crystal	symmetry	case	expt.	functional	remark	result
GaAl4As4P	R3m, #160	-	-	rSCAN	doubtful: it includes the strain energy of another functional's geometry	formation energy -0.62 eV/atom
MgAl3	Cmmm, #65	biaxially strained by -1.5% in the (001) plane	-	r²SCAN	doubtful	energy relative to the unstrained cell 3.876 meV/atom
fluorite-type gold dialuminide	-	-	volume = 18.00 Å³/atom (diffraction)	PET-OMat-S (machine-learned potential)	-	volume 18.4 Å³/atom
matlockite-type bismuth(III) oxychloride	-	uniaxial strain ε = -2% along [001]	-	PBE+D3(BJ)	-	static dielectric constant 40.2